Computed values

Calculations on TlNbF6 (R-3) with r2SCAN+rVV10 yield a density of 5.54 g/cm³ and a cohesive energy of 4.92 eV/atom. Calculations on Ta2LuTlO8 (P2, #3) with r²SCAN yield a formation energy of -2.83 eV per atom. Calculations on B2 RuV (Pm-3m, #221) (nonmagnetic calculation) with r²SCAN yield a volume of 13.3 Å³ per atom. When RuV (Pm-3m) is measured, the volume is 13.50 Å³/atom (diffraction). With HSE, we obtain for SnSe (tin(II) selenide) (P4/nmm, #129) a calculated band gap of 0.13 eV. In experiments on SnSe (B29, Pnma), the band gap is 0.88 eV.